Calculated properties

Compound	Symmetry	Case	Functional	Remark	Result	lab value
WAsF	P-6m2, #187	-	rev-vdW-DF2	-	E_f -0.39 eV atom⁻¹	-
MgCdPbGeO6	R3	-	r2SCAN	-	E_f -1.70 eV atom⁻¹	-
SnZnO2	P4mm, #99	-	r2SCAN+D3(BJ)	doubtful	hole effective mass mh* harmonically averaged over directions 2.213 m0	-
La4YLuO9	Cm, #8	-	rSCAN	doubtful: it includes the strain energy of another functional's geometry	E_f -3.69 eV atom⁻¹	-
In3GaAl2N6	Cm	+1% biaxial strain in the (100) plane	MACE-MPA-0 (machine-learned potential)	-	energy relative to the unstrained structure 1.962 meV per atom; average in-plane stress (tensile positive) 2.333 GPa	-
ZrMoSe4	-	free-standing 2D crystal, uniaxial ΔL/L0 = +2% along the in-plane direction orthogonal to a shortest lattice vector	GFN1-xTB (tight binding)	-	energy relative to the unstrained structure 1.980 meV per atom; uniaxial stress (tension positive) 0.968 N/m	-
Pb5STe4	I4/mmm, #139	-	PBEsol	-	V/N 32.0 Å^3/atom	-
Sr2NbTiO6	P4/mmm	-1% biaxial strain in the (001) plane	PBEsol	-	a-axis lattice constant 3.923 angstrom; lattice constant c 7.957 angstrom; theoretical density 5.587 g/cm³; average nearest-neighbor distance 2.113 angstrom; minimum distance from Sr to its nearest neighbors 2.705 angstrom; maximum distance from Sr to its first-shell neighbors 2.885 angstrom	-
TaNbC2	P-6m2	+0.75% biaxial strain in the (10-10) plane	PBEsol	-	density of states at the Fermi level 0.812 states/eV per atom; mean carrier speed at the Fermi energy 3.670 10⁵ m/s; energy relative to the unstrained structure 2.436 meV per atom; average in-plane stress (tensile positive) 4.988 GPa	-
PbSrTi2O6	P4/mmm, #123	-	PBE	-	V/N 12.4 Å^3/atom	-
HfZr3Si4	Pmmm, #47	in the HfTi3Si4 lattice	PBEsol	-	average nearest-neighbor distance 2.638 angstrom; ⟨d⟩ from the Zr site to its 12 NNs 2.772 angstrom	-
barium indium niobate	P4/mmm, #123	+3% (001) biaxial strain	revPBE	-	conduction-band effective mass 0.48 m0	-
SiSn	Iba2, #45	-	PBEsol	-	V/N 24.1 Å^3/atom	-
CsScCl4	R-3m, #166	-	PBEsol	-	hole effective mass mh* harmonically averaged over directions 1.028 m0	-
AgAl3	P4/mmm, #123	-	EAM (force field)	without LO-TO splitting	highest-frequency Γ mode without LO–TO splitting 280 1/cm	-
In2Ga2As3P	P3m1, #156	+2% (10-10) biaxial strain	PBE	-	V/N 26.9 Å^3/atom	-
MnFeCo3Pd3	Pmmm, #47	[100], [001] shear strain component = +1.5%	optB88-vdW	-	N(E) within ~0.2 eV of EF 1.181 states/eV per atom; spin polarization near EF -13.95 %; maximum spin magnetic moment on a single atom 2.909 μ_B	-
Ti2NbVN4	R3m, #160	-	MACE-MPA-0 (machine-learned potential)	-	Hill-averaged shear modulus GH 124.0 GPa; Hill-averaged Young's modulus 320.0 GPa; C11 411.7 GPa; C12 153.5 GPa; C13 199.6 GPa; C33 355.0 GPa	-
wurtzite SiGe	P63mc, #186	+1% (0001) biaxial strain	GFN1-xTB (tight binding)	-	energy relative to the unstrained structure 2.307 meV per atom; average in-plane stress (tensile positive) 1.564 GPa	-
LuNbO4	P-4m2	-	PBEsol	doubtful	conduction-band effective mass 0.58 m0	-
CoNi3	Cmmm, #65	-2% (001) biaxial strain	MEAM (force field)	-	V/N 10.7 Å^3/atom	-
Au3Cu	Pm-3m, #221	[001] axis strained uniaxially by +1%	PET-OMAD-S (machine-learned potential)	-	energy relative to the unstrained structure 0.353 meV per atom; applied uniaxial stress (σ > 0 for tension) 0.723 GPa	-
Al3GaS4	I422	at 3 GPa	PET-OMat-S (machine-learned potential)	-	V/N 19.5 Å^3/atom	-
germania	C2/c, #15	+1% (001) biaxial strain	PBEsol	-	V/N 16.0 Å^3/atom	unstrained GeO2 (P42/mnm): volume 9.20 Å³/atom (diffraction)